Relaxed structures from a DFT study of Co on Sc's site in Sc2O3 (Ia-3)

They can include metastable forms and reference structures, such as a clean host or a free molecule. Learned potentials proposed many of the starting structures, and made any amorphous part.

A periodic cell (CoO48Sc31), relaxed in r2SCAN:
80
Lattice="0 0 -9.8336 0 9.8336 0 9.8336 0 0" pbc="T T T"
Sc 7.412 2.061 -9.815
Sc 2.441 2.788 -9.813
O 8.528 8.595 -8.999
O 3.543 1.293 -8.901
O 6.326 3.624 -8.897
O 1.394 6.231 -8.905
O 8.996 1.301 -8.597
O 5.857 6.328 -8.558
O 3.944 8.442 -8.552
O 0.932 3.545 -8.542
O 1.239 8.993 -8.532
O 6.229 0.927 -8.439
O 3.625 3.979 -8.436
O 8.545 5.891 -8.448
Sc 0.018 7.413 -7.775
Sc 4.931 2.463 -7.728
Sc 2.789 0.019 -7.396
Sc 2.107 4.934 -7.372
Sc 7.03 4.93 -7.384
Sc 7.771 9.812 -7.416
Sc 0.02 2.441 -7.047
Sc 4.905 7.382 -7.035
O 1.294 0.932 -6.293
O 8.554 3.975 -6.331
O 3.626 5.861 -6.309
O 6.209 8.893 -6.33
O 3.978 1.397 -6.211
O 5.858 3.528 -6.209
O 0.936 6.328 -6.211
O 8.904 8.435 -6.232
O 8.442 1.286 -5.894
O 1.397 3.626 -5.859
O 6.306 6.206 -5.86
O 3.504 8.554 -5.864
Sc -0.001 0 -4.921
Sc 4.915 0 -4.92
Sc 2.463 2.107 -4.906
Sc 7.381 2.801 -4.931
Sc -0.001 4.916 -4.919
Sc 4.915 4.916 -4.918
Sc 2.45 7.033 -4.907
Sc 7.369 7.725 -4.933
O 6.326 1.28 -3.976
O 3.524 3.627 -3.979
O 8.434 6.205 -3.98
O 1.388 8.549 -3.946
O 0.929 1.397 -3.605
O 8.896 3.504 -3.626
O 3.973 6.305 -3.63
O 5.855 8.437 -3.629
O 3.622 0.94 -3.509
O 6.206 3.971 -3.529
O 1.278 5.858 -3.508
O 8.539 8.901 -3.545
Sc 4.925 2.451 -2.804
Sc 9.812 7.392 -2.791
Sc 2.801 4.903 -2.454
Sc 7.724 4.899 -2.466
Sc 2.06 0.021 -2.421
Sc 7.044 9.815 -2.443
Sc 9.813 2.419 -2.062
Sc 4.901 7.37 -2.112
O 1.285 3.942 -1.391
O 6.205 5.854 -1.402
O 3.603 8.905 -1.398
O 8.594 0.839 -1.305
O 5.887 1.391 -1.287
O 3.972 3.504 -1.28
O 8.897 6.289 -1.296
O 0.835 8.531 -1.24
O 8.435 3.602 -0.932
O 3.505 6.21 -0.942
O 6.289 8.54 -0.939
O 1.304 1.239 -0.837
Co 0.001 0.001 -0.002
Sc 4.916 0 -0.003
Sc 4.915 4.916 -0.004
Sc 9.832 4.916 -0.002
Sc 7.39 7.046 -0.025
Sc 2.419 7.77 -0.024

A periodic cell (CoO48Sc31, atomic moments summing to 2 μB), relaxed in r2SCAN with forces of up to 0.20 eV/Å left:
80
Lattice="0 0 -9.8336 0 9.8336 0 9.8336 0 0" pbc="T T T"
Sc 7.423 2.054 -9.818
Sc 7.374 7.027 -9.826
O 3.547 1.298 -8.897
O 6.333 3.61 -8.904
O 1.38 6.248 -8.9
O 8.385 8.498 -8.865
O 9.009 1.261 -8.601
O 3.926 8.442 -8.551
O 0.938 3.535 -8.549
O 5.843 6.306 -8.544
O 1.197 9.001 -8.53
O 6.229 0.933 -8.443
O 3.634 3.985 -8.434
O 8.541 5.83 -8.444
Sc 9.793 7.391 -7.762
Sc 4.933 2.463 -7.732
Sc 2.792 0.027 -7.399
Sc 2.102 4.937 -7.382
Sc 7.024 4.909 -7.38
Sc 7.738 9.779 -7.399
Sc 0.021 2.443 -7.049
Sc 4.899 7.375 -7.032
O 1.294 0.935 -6.307
O 8.552 3.965 -6.322
O 3.619 5.862 -6.305
O 6.195 8.883 -6.312
O 3.975 1.394 -6.216
O 5.859 3.519 -6.203
O 0.928 6.322 -6.213
O 8.901 8.43 -6.194
O 8.447 1.283 -5.902
O 1.395 3.626 -5.87
O 6.305 6.201 -5.86
O 3.499 8.558 -5.868
Sc 4.916 0 -4.92
Sc 9.832 0 -4.918
Sc 2.464 2.115 -4.914
Sc 7.39 2.795 -4.926
Sc 4.916 4.917 -4.92
Sc 9.833 4.916 -4.919
Sc 2.442 7.037 -4.913
Sc 7.366 7.719 -4.923
O 6.332 1.275 -3.971
O 3.528 3.632 -3.978
O 8.436 6.207 -3.969
O 1.385 8.549 -3.936
O 0.929 1.404 -3.645
O 8.902 3.511 -3.625
O 3.972 6.314 -3.634
O 5.855 8.44 -3.623
O 3.637 0.95 -3.527
O 6.213 3.97 -3.533
O 1.28 5.869 -3.515
O 8.536 8.899 -3.531
Sc 4.933 2.456 -2.805
Sc 9.808 7.391 -2.791
Sc 2.806 4.922 -2.459
Sc 7.729 4.897 -2.456
Sc 2.093 0.055 -2.44
Sc 7.038 9.806 -2.44
Sc 0.037 2.442 -2.076
Sc 4.901 7.37 -2.106
O 1.289 4.003 -1.394
O 6.197 5.847 -1.404
O 3.601 8.899 -1.398
O 8.634 0.831 -1.309
O 5.905 1.391 -1.286
O 3.989 3.528 -1.294
O 8.893 6.299 -1.289
O 0.823 8.571 -1.238
O 1.445 1.334 -0.973
O 8.451 3.586 -0.939
O 3.498 6.222 -0.935
O 6.285 8.534 -0.94
Sc 4.915 -0.001 -0.003
Co 9.832 -0.001 -0.003
Sc 2.457 2.805 -0.013
Sc 4.917 4.917 -0.001
Sc 9.831 4.917 -0.002
Sc 2.409 7.78 -0.021

A periodic cell (CoO48Sc31, atomic moments summing to 3.9 μB), relaxed in r2SCAN with forces of up to 0.15 eV/Å left:
80
Lattice="0 0 -9.8336 0 9.8336 0 9.8336 0 0" pbc="T T T"
Sc 7.393 2.082 -9.832
Sc 2.45 2.798 -9.824
O 3.534 1.29 -8.9
O 6.322 3.623 -8.9
O 1.394 6.215 -8.902
O 8.466 8.558 -8.932
O 8.96 1.339 -8.588
O 5.855 6.318 -8.554
O 3.963 8.438 -8.551
O 0.934 3.533 -8.544
O 1.264 8.934 -8.468
O 6.223 0.932 -8.443
O 3.63 3.981 -8.436
O 8.545 5.867 -8.446
Sc 4.924 2.46 -7.728
Sc 0.009 7.392 -7.749
Sc 2.799 0.009 -7.387
Sc 2.109 4.926 -7.373
Sc 7.028 4.924 -7.381
Sc 7.747 9.814 -7.398
Sc 0.014 2.447 -7.038
Sc 4.911 7.377 -7.032
O 1.292 0.933 -6.305
O 8.55 3.976 -6.324
O 3.627 5.859 -6.31
O 6.208 8.894 -6.324
O 3.981 1.396 -6.208
O 5.856 3.526 -6.21
O 0.936 6.319 -6.208
O 8.9 8.434 -6.214
O 8.441 1.287 -5.881
O 1.395 3.626 -5.858
O 6.308 6.205 -5.858
O 3.514 8.549 -5.859
Sc 4.915 0 -4.92
Sc 9.832 0 -4.92
Sc 2.462 2.109 -4.915
Sc 7.378 2.803 -4.928
Sc 4.915 4.916 -4.919
Sc 9.833 4.916 -4.919
Sc 2.453 7.03 -4.91
Sc 7.37 7.724 -4.925
O 6.317 1.285 -3.98
O 3.522 3.628 -3.981
O 8.436 6.207 -3.98
O 1.39 8.547 -3.957
O 0.932 1.398 -3.624
O 8.896 3.514 -3.63
O 3.975 6.307 -3.629
O 5.851 8.437 -3.631
O 3.623 0.939 -3.515
O 6.205 3.974 -3.528
O 1.281 5.856 -3.515
O 8.54 8.899 -3.534
Sc 4.919 2.457 -2.808
Sc 9.818 7.385 -2.799
Sc 2.803 4.91 -2.457
Sc 7.722 4.907 -2.465
Sc 7.034 9.825 -2.452
Sc 2.085 0.019 -2.44
Sc 9.822 2.44 -2.09
Sc 4.906 7.373 -2.111
O 8.568 0.899 -1.37
O 1.286 3.965 -1.393
O 6.201 5.852 -1.402
O 3.609 8.902 -1.394
O 5.868 1.395 -1.289
O 3.976 3.514 -1.285
O 8.896 6.3 -1.294
O 0.872 8.495 -1.25
O 1.366 1.276 -0.906
O 8.436 3.617 -0.936
O 3.509 6.21 -0.938
O 6.298 8.543 -0.94
Co 0 0 -0.002
Sc 4.916 0 -0.002
Sc 4.915 4.916 -0.003
Sc 9.832 4.916 -0.003
Sc 7.381 7.036 -0.014
Sc 2.437 7.75 -0.007

A periodic cell (CoO48Sc31, charge +2, atomic moments summing to 1.9 μB), relaxed in r2SCAN with forces of up to 0.14 eV/Å left:
80
Lattice="0 0 -9.8336 0 9.8336 0 9.8336 0 0" pbc="T T T"
Sc 7.372 2.088 -9.829
Sc 2.471 2.813 -9.785
O 8.581 8.627 -9.07
O 3.548 1.297 -8.905
O 6.332 3.626 -8.898
O 1.391 6.248 -8.898
O 9.067 1.26 -8.643
O 5.859 6.333 -8.562
O 1.206 9.051 -8.575
O 0.926 3.541 -8.54
O 3.917 8.447 -8.546
O 6.256 0.933 -8.446
O 3.623 3.977 -8.437
O 8.546 5.928 -8.45
Sc 4.942 2.473 -7.723
Sc 0.021 7.383 -7.746
Sc 2.811 0.046 -7.369
Sc 2.114 4.94 -7.363
Sc 7.032 4.937 -7.378
Sc 7.752 9.809 -7.385
Sc 0.049 2.468 -7.017
Sc 4.897 7.372 -7.033
O 1.297 0.93 -6.287
O 8.559 3.975 -6.334
O 3.621 5.864 -6.304
O 6.211 8.895 -6.336
O 3.977 1.398 -6.212
O 5.863 3.531 -6.213
O 0.939 6.331 -6.21
O 8.896 8.44 -6.25
O 8.445 1.285 -5.931
O 1.399 3.625 -5.858
O 6.303 6.21 -5.866
O 3.502 8.56 -5.861
Sc 4.916 0 -4.92
Sc 2.472 2.114 -4.895
Sc 7.372 2.799 -4.94
Sc 4.916 4.917 -4.92
Sc 9.832 4.917 -4.919
Sc 2.459 7.033 -4.9
Sc 7.359 7.719 -4.942
Sc 9.832 9.833 -4.918
O 6.33 1.273 -3.978
O 3.531 3.624 -3.972
O 8.432 6.208 -3.981
O 1.388 8.547 -3.907
O 0.936 1.393 -3.588
O 8.892 3.502 -3.629
O 3.968 6.301 -3.624
O 5.853 8.436 -3.626
O 8.534 8.903 -3.55
O 3.621 0.937 -3.503
O 6.21 3.968 -3.535
O 1.272 5.86 -3.504
Sc 4.936 2.458 -2.804
Sc 9.781 7.366 -2.821
Sc 2.078 0.025 -2.454
Sc 2.797 4.895 -2.461
Sc 7.716 4.894 -2.476
Sc 7.02 9.788 -2.469
Sc 9.809 2.45 -2.094
Sc 4.891 7.36 -2.115
O 1.283 3.904 -1.388
O 6.206 5.855 -1.403
O 3.575 8.9 -1.394
O 8.625 0.782 -1.263
O 5.915 1.386 -1.291
O 3.973 3.502 -1.276
O 8.905 6.291 -1.299
O 0.767 8.572 -1.196
O 8.441 3.586 -0.941
O 3.499 6.207 -0.942
O 6.283 8.537 -0.934
O 1.249 1.205 -0.767
Sc 7.361 7.019 -0.054
Sc 4.915 -0.001 -0.003
Co 9.832 0.001 -0.002
Sc 4.916 4.917 -0.002
Sc 9.832 4.917 -0.001
Sc 2.46 7.746 -0.01

A periodic cell (CoO48Sc31, charge +2, atomic moments summing to 3.8 μB), relaxed in r2SCAN:
80
Lattice="0 0 -9.8336 0 9.8336 0 9.8336 0 0" pbc="T T T"
Sc 2.466 2.816 -9.785
Sc 2.47 7.741 -9.799
O 8.59 8.651 -9.093
O 3.535 1.29 -8.905
O 6.325 3.624 -8.905
O 1.405 6.208 -8.902
O 9.089 1.243 -8.671
O 5.864 6.325 -8.562
O 6.267 0.94 -8.461
O 0.923 3.53 -8.538
O 8.547 5.932 -8.454
O 3.968 8.443 -8.545
O 3.623 3.968 -8.437
O 1.293 8.919 -8.439
Sc 4.945 2.467 -7.723
Sc 0.053 7.368 -7.725
Sc 2.813 0.016 -7.358
Sc 2.117 4.927 -7.362
Sc 7.037 4.934 -7.388
Sc 7.741 9.818 -7.379
Sc 0.052 2.471 -7.017
Sc 4.91 7.367 -7.029
O 1.295 0.938 -6.282
O 8.562 3.975 -6.336
O 3.623 5.858 -6.306
O 8.894 8.444 -6.26
O 6.215 8.901 -6.338
O 3.985 1.403 -6.204
O 5.864 3.534 -6.218
O 0.947 6.321 -6.202
O 8.442 1.286 -5.937
O 1.394 3.618 -5.855
O 6.308 6.207 -5.867
O 3.514 8.55 -5.851
Sc -0.001 -0.001 -4.918
Sc 4.916 0 -4.919
Sc 2.475 2.109 -4.895
Sc 7.365 2.803 -4.945
Sc 4.916 4.917 -4.92
Sc 9.832 4.916 -4.919
Sc 2.467 7.029 -4.894
Sc 7.356 7.723 -4.942
O 6.317 1.284 -3.988
O 3.525 3.627 -3.972
O 8.437 6.214 -3.984
O 1.39 8.545 -3.902
O 0.937 1.39 -3.578
O 8.884 3.513 -3.636
O 3.967 6.298 -3.62
O 5.845 8.43 -3.635
O 8.535 8.896 -3.557
O 3.617 0.932 -3.499
O 6.207 3.974 -3.533
O 1.269 5.859 -3.502
Sc 4.922 2.465 -2.808
Sc 9.778 7.363 -2.823
Sc 2.089 0.015 -2.461
Sc 2.792 4.898 -2.452
Sc 7.713 4.907 -2.476
Sc 7.017 9.817 -2.48
Sc 9.777 2.465 -2.113
Sc 4.888 7.367 -2.115
O 8.538 0.914 -1.401
O 1.283 3.901 -1.383
O 6.207 5.865 -1.402
O 3.563 8.893 -1.379
O 5.864 1.39 -1.292
O 3.967 3.51 -1.277
O 8.909 6.303 -1.301
O 0.744 8.589 -1.169
O 8.427 3.626 -0.937
O 3.506 6.208 -0.934
O 6.296 8.543 -0.933
O 1.24 1.18 -0.744
Sc 7.365 7.016 -0.054
Sc 4.915 -0.001 -0.003
Sc 7.362 2.092 -0.04
Sc 4.916 4.917 -0.002
Sc 9.831 4.917 -0.002
Co 0 9.832 -0.002

A periodic cell (CoO48Sc31, charge +4), relaxed in r2SCAN with forces of up to 0.25 eV/Å left:
80
Lattice="0 0 -9.8336 0 9.8336 0 9.8336 0 0" pbc="T T T"
Co 9.631 0.213 -9.819
Sc 2.449 2.807 -9.804
Sc 2.693 7.569 -9.79
O 8.465 8.753 -9.041
O 1.141 8.986 -8.956
O 3.531 1.297 -8.914
O 6.32 3.634 -8.894
O 1.425 6.231 -8.865
O 8.962 1.397 -8.634
O 5.843 6.327 -8.571
O 0.926 3.538 -8.545
O 3.62 3.982 -8.453
O 8.543 5.941 -8.454
O 3.951 8.451 -8.502
O 6.217 0.96 -8.446
Sc 9.817 7.331 -7.753
Sc 4.93 2.489 -7.719
Sc 7.702 0.017 -7.362
Sc 2.125 4.924 -7.354
Sc 7.036 4.933 -7.375
Sc 2.899 0.077 -7.334
Sc 0.04 2.469 -7.02
Sc 4.921 7.356 -7.01
O 1.294 0.843 -6.365
O 8.561 3.963 -6.351
O 3.618 5.868 -6.297
O 8.915 8.45 -6.267
O 6.208 8.904 -6.318
O 3.983 1.387 -6.209
O 5.866 3.531 -6.219
O 0.928 6.339 -6.216
O 8.472 1.278 -5.891
O 1.398 3.592 -5.871
O 6.316 6.208 -5.87
O 3.497 8.565 -5.831
Sc 7.372 7.722 -4.961
Sc 2.47 2.108 -4.901
Sc 7.373 2.793 -4.942
Sc 0.003 4.889 -4.948
Sc 4.924 4.905 -4.928
Sc 2.459 7.041 -4.881
Sc 0.013 9.828 -4.898
Sc 4.924 9.826 -4.901
O 6.326 1.27 -3.981
O 3.533 3.604 -3.996
O 8.442 6.198 -4.006
O 1.404 8.533 -3.726
O 0.957 1.396 -3.603
O 8.886 3.508 -3.645
O 3.968 6.289 -3.641
O 5.872 8.428 -3.641
O 3.624 0.928 -3.486
O 6.21 3.974 -3.533
O 1.271 5.823 -3.541
O 8.552 8.883 -3.537
Sc 9.75 7.268 -2.885
Sc 4.94 2.464 -2.812
Sc 2.799 4.862 -2.496
Sc 7.713 4.895 -2.481
Sc 7.017 9.795 -2.486
Sc 2.152 0.071 -2.412
Sc 4.928 7.341 -2.162
Sc 9.812 2.487 -2.117
O 1.28 3.938 -1.399
O 6.236 5.87 -1.403
O 3.589 8.837 -1.369
O 8.555 0.845 -1.304
O 5.885 1.387 -1.298
O 3.963 3.478 -1.29
O 8.935 6.338 -1.302
O 8.434 3.621 -0.95
O 3.568 6.138 -0.983
O 6.29 8.545 -0.954
O 1.168 1.249 -0.794
O 0.858 8.58 -0.553
Sc 4.925 0.017 -0.012
Sc 7.324 2.142 -0.012
Sc 0.011 4.922 -0.015
Sc 4.95 4.879 -0.025
Sc 7.36 7.047 -0.044

A periodic cell (CoO48Sc31, charge +4, atomic moments summing to 3.7 μB), relaxed in r2SCAN:
80
Lattice="0 0 -9.8336 0 9.8336 0 9.8336 0 0" pbc="T T T"
Sc 7.375 2.094 -9.817
Sc 2.468 2.809 -9.781
O 8.571 8.646 -9.083
O 3.543 1.296 -8.907
O 6.334 3.623 -8.892
O 1.396 6.25 -8.9
O 9.079 1.26 -8.649
O 5.857 6.333 -8.567
O 3.905 8.444 -8.555
O 1.185 9.08 -8.575
O 0.928 3.546 -8.539
O 6.249 0.932 -8.439
O 3.627 3.98 -8.435
O 8.549 5.928 -8.448
Sc 4.938 2.471 -7.716
Sc 0.017 7.375 -7.742
Sc 2.808 0.051 -7.369
Sc 2.12 4.943 -7.363
Sc 7.047 4.941 -7.379
Sc 7.739 9.813 -7.378
Sc 4.893 7.377 -7.052
Sc 0.052 2.468 -7.027
O 1.295 0.927 -6.292
O 8.562 3.975 -6.336
O 3.626 5.867 -6.307
O 8.899 8.435 -6.252
O 6.21 8.89 -6.338
O 3.978 1.398 -6.209
O 5.862 3.528 -6.209
O 0.939 6.334 -6.211
O 8.443 1.284 -5.931
O 1.399 3.627 -5.858
O 6.305 6.207 -5.868
O 3.499 8.563 -5.863
Sc 4.915 0 -4.92
Sc 9.832 -0.001 -4.92
Sc 2.469 2.12 -4.897
Sc 7.375 2.785 -4.942
Sc 4.915 4.916 -4.919
Sc 9.832 4.916 -4.92
Sc 2.455 7.048 -4.897
Sc 7.362 7.713 -4.943
O 6.331 1.271 -3.976
O 3.525 3.626 -3.971
O 8.432 6.205 -3.98
O 1.387 8.55 -3.908
O 0.933 1.397 -3.586
O 8.892 3.498 -3.627
O 3.969 6.305 -3.63
O 5.854 8.435 -3.63
O 3.622 0.944 -3.501
O 6.204 3.966 -3.531
O 1.269 5.857 -3.503
O 8.537 8.905 -3.547
Sc 4.937 2.457 -2.787
Sc 9.78 7.365 -2.81
Sc 2.093 0.019 -2.46
Sc 2.785 4.893 -2.46
Sc 7.711 4.889 -2.475
Sc 7.024 9.783 -2.47
Sc 9.814 2.457 -2.096
Sc 4.892 7.363 -2.124
O 1.282 3.904 -1.391
O 6.204 5.853 -1.403
O 3.584 8.902 -1.398
O 8.647 0.755 -1.263
O 5.926 1.389 -1.284
O 3.973 3.499 -1.271
O 8.901 6.286 -1.299
O 0.754 8.573 -1.19
O 8.435 3.582 -0.937
O 3.497 6.211 -0.947
O 6.288 8.537 -0.933
O 1.261 1.188 -0.754
Sc 7.364 7.025 -0.057
Co 0.001 0.001 -0.002
Sc 4.916 0 -0.002
Sc 4.915 4.916 -0.003
Sc 9.832 4.916 -0.002
Sc 2.455 7.739 -0.022

A periodic cell (CoO48Sc31, charge -2, atomic moments summing to 2 μB), relaxed in r2SCAN:
80
Lattice="0 0 -9.8336 0 9.8336 0 9.8336 0 0" pbc="T T T"
Co 0.004 0.015 -9.822
Sc 7.394 7.042 -9.825
Sc 2.416 7.755 -9.826
O 3.528 1.294 -8.89
O 6.304 3.62 -8.906
O 1.391 6.191 -8.905
O 8.354 8.501 -8.823
O 8.816 1.482 -8.501
O 0.943 3.529 -8.544
O 5.852 6.301 -8.543
O 4.01 8.448 -8.542
O 6.188 0.929 -8.446
O 3.633 3.981 -8.435
O 8.539 5.819 -8.45
O 1.332 8.821 -8.36
Sc 9.82 7.415 -7.761
Sc 4.921 2.451 -7.734
Sc 7.754 0.012 -7.42
Sc 2.098 4.92 -7.385
Sc 7.025 4.901 -7.391
Sc 2.788 9.826 -7.397
Sc 9.822 2.44 -7.045
Sc 4.928 7.389 -7.028
O 1.29 0.946 -6.305
O 8.54 3.98 -6.303
O 3.63 5.856 -6.318
O 6.211 8.902 -6.309
O 3.981 1.403 -6.2
O 5.855 3.519 -6.203
O 0.93 6.306 -6.216
O 8.902 8.442 -6.194
O 1.402 3.634 -5.853
O 6.314 6.201 -5.86
O 3.53 8.542 -5.857
O 8.448 1.292 -5.822
Sc 4.916 0 -4.92
Sc 2.451 2.1 -4.913
Sc 7.388 2.805 -4.906
Sc 4.916 4.917 -4.92
Sc 9.832 4.916 -4.919
Sc 2.443 7.026 -4.934
Sc 7.381 7.733 -4.924
Sc 9.832 9.832 -4.918
O 6.301 1.291 -3.982
O 3.518 3.632 -3.979
O 8.43 6.199 -3.987
O 1.385 8.539 -4.017
O 0.929 1.391 -3.645
O 8.901 3.526 -3.624
O 3.977 6.313 -3.634
O 5.849 8.43 -3.638
O 3.62 0.93 -3.529
O 6.201 3.976 -3.521
O 1.291 5.853 -3.535
O 8.54 8.887 -3.531
Sc 4.903 2.443 -2.81
Sc 0.008 7.393 -2.794
Sc 7.734 4.913 -2.455
Sc 7.042 0.008 -2.442
Sc 2.804 4.93 -2.448
Sc 2.075 9.82 -2.42
Sc 0.01 2.417 -2.079
Sc 4.912 7.381 -2.103
O 8.498 1.012 -1.479
O 1.291 4.013 -1.388
O 6.198 5.85 -1.405
O 3.642 8.903 -1.395
O 5.819 1.384 -1.296
O 3.979 3.532 -1.295
O 8.887 6.305 -1.294
O 1.015 8.351 -1.339
O 1.477 1.331 -1.016
O 8.44 3.643 -0.934
O 3.526 6.212 -0.934
O 6.304 8.54 -0.948
Sc 7.415 2.078 -0.015
Sc 2.436 2.79 -0.013
Sc 4.916 4.917 -0.002
Sc 9.831 4.917 -0.002
Sc 4.915 9.832 -0.003

A periodic cell (CoO48Sc31, charge -1, atomic moments summing to 2.9 μB), relaxed in r2SCAN:
80
Lattice="0 0 -9.8336 0 9.8336 0 9.8336 0 0" pbc="T T T"
Sc 7.405 2.083 -9.832
O 3.525 1.29 -8.896
O 6.313 3.625 -8.9
O 1.394 6.202 -8.904
O 8.422 8.533 -8.887
O 8.882 1.411 -8.537
O 0.939 3.527 -8.545
O 5.852 6.312 -8.548
O 3.991 8.441 -8.548
O 6.202 0.93 -8.441
O 3.63 3.984 -8.437
O 8.543 5.845 -8.446
O 1.299 8.88 -8.425
Sc 0.004 7.406 -7.753
Sc 4.918 2.456 -7.732
Sc 2.105 4.922 -7.379
Sc 7.025 4.917 -7.384
Sc 2.795 9.826 -7.392
Sc 7.749 9.828 -7.408
Sc 9.828 2.445 -7.04
Sc 4.918 7.383 -7.03
O 1.289 0.938 -6.311
O 8.544 3.981 -6.314
O 3.628 5.857 -6.313
O 6.208 8.897 -6.316
O 3.981 1.396 -6.206
O 5.852 3.523 -6.207
O 0.933 6.315 -6.21
O 8.901 8.436 -6.205
O 1.397 3.632 -5.854
O 6.311 6.204 -5.856
O 3.521 8.544 -5.857
O 8.44 1.289 -5.848
Sc 4.915 0 -4.919
Sc 9.832 0 -4.92
Sc 2.456 2.104 -4.919
Sc 7.38 2.807 -4.918
Sc 4.915 4.917 -4.919
Sc 9.833 4.916 -4.919
Sc 2.451 7.027 -4.92
Sc 7.376 7.728 -4.921
O 6.31 1.289 -3.982
O 3.519 3.629 -3.984
O 8.434 6.201 -3.983
O 1.39 8.545 -3.991
O 0.93 1.396 -3.633
O 8.899 3.518 -3.628
O 3.979 6.31 -3.632
O 5.851 8.437 -3.633
O 3.623 0.936 -3.522
O 6.202 3.976 -3.525
O 1.287 5.851 -3.524
O 8.543 8.894 -3.528
Sc 4.912 2.451 -2.809
Sc 0.004 7.387 -2.798
Sc 2.807 4.917 -2.454
Sc 7.725 4.91 -2.46
Sc 2.083 0.004 -2.43
Sc 7.037 0.007 -2.447
Sc 9.828 2.426 -2.085
Sc 4.912 7.377 -2.108
O 8.532 0.953 -1.413
O 1.288 3.987 -1.393
O 6.2 5.849 -1.401
O 3.63 8.903 -1.396
O 5.84 1.392 -1.292
O 3.979 3.521 -1.291
O 8.891 6.305 -1.294
O 0.949 8.422 -1.302
O 1.41 1.3 -0.952
O 8.437 3.631 -0.934
O 3.518 6.208 -0.938
O 6.306 8.543 -0.943
Co 0 0 -0.002
Sc 4.916 0 -0.002
Sc 2.445 2.796 -0.006
Sc 4.915 4.916 -0.003
Sc 9.832 4.916 -0.002
Sc 7.386 7.037 0.001
Sc 2.425 7.75 -0.007

A periodic cell (CoO48Sc31, charge +1, atomic moments summing to 1 μB), relaxed in r2SCAN with forces of up to 0.11 eV/Å left:
80
Lattice="0 0 -9.8336 0 9.8336 0 9.8336 0 0" pbc="T T T"
Sc 7.397 2.072 -9.819
Sc 2.455 2.806 -9.792
O 8.56 8.616 -9.044
O 3.548 1.299 -8.903
O 6.33 3.624 -8.897
O 1.393 6.24 -8.9
O 9.036 1.277 -8.616
O 5.86 6.332 -8.561
O 1.222 9.036 -8.56
O 0.93 3.548 -8.537
O 3.921 8.448 -8.548
O 6.242 0.933 -8.444
O 3.627 3.978 -8.436
O 8.547 5.917 -8.448
Sc 0.024 7.402 -7.764
Sc 4.94 2.469 -7.723
Sc 2.8 0.041 -7.378
Sc 2.11 4.937 -7.367
Sc 7.033 4.932 -7.383
Sc 7.766 9.818 -7.398
Sc 0.038 2.454 -7.029
Sc 4.9 7.379 -7.035
O 1.298 0.935 -6.282
O 8.556 3.974 -6.332
O 3.624 5.864 -6.306
O 6.21 8.895 -6.335
O 3.977 1.4 -6.209
O 5.864 3.531 -6.21
O 0.937 6.33 -6.213
O 8.898 8.44 -6.245
O 8.445 1.287 -5.91
O 1.399 3.626 -5.857
O 6.303 6.207 -5.868
O 3.502 8.559 -5.863
Sc -0.001 -0.001 -4.918
Sc 4.916 0 -4.92
Sc 2.467 2.112 -4.895
Sc 7.378 2.8 -4.934
Sc 4.916 4.917 -4.92
Sc 9.832 4.917 -4.919
Sc 2.454 7.032 -4.906
Sc 7.364 7.721 -4.942
O 6.329 1.275 -3.976
O 3.53 3.626 -3.97
O 8.432 6.207 -3.982
O 1.387 8.545 -3.928
O 0.933 1.394 -3.593
O 8.893 3.503 -3.626
O 3.967 6.301 -3.628
O 5.853 8.434 -3.63
O 8.533 8.899 -3.556
O 3.622 0.938 -3.504
O 6.207 3.969 -3.532
O 1.275 5.86 -3.506
Sc 4.932 2.453 -2.803
Sc 9.792 7.38 -2.81
Sc 2.796 4.9 -2.457
Sc 7.722 4.896 -2.472
Sc 7.03 9.792 -2.461
Sc 2.064 0.016 -2.441
Sc 9.806 2.431 -2.075
Sc 4.893 7.364 -2.115
O 1.283 3.916 -1.389
O 6.204 5.854 -1.404
O 3.588 8.9 -1.396
O 8.609 0.797 -1.279
O 5.91 1.385 -1.29
O 3.971 3.502 -1.277
O 8.902 6.285 -1.302
O 0.795 8.555 -1.223
O 8.438 3.593 -0.939
O 3.501 6.208 -0.942
O 6.283 8.534 -0.936
O 1.27 1.217 -0.794
Sc 4.915 -0.001 -0.003
Co 9.832 -0.001 -0.003
Sc 4.916 4.917 -0.002
Sc 9.831 4.916 -0.002
Sc 7.375 7.025 -0.047
Sc 2.435 7.761 -0.02
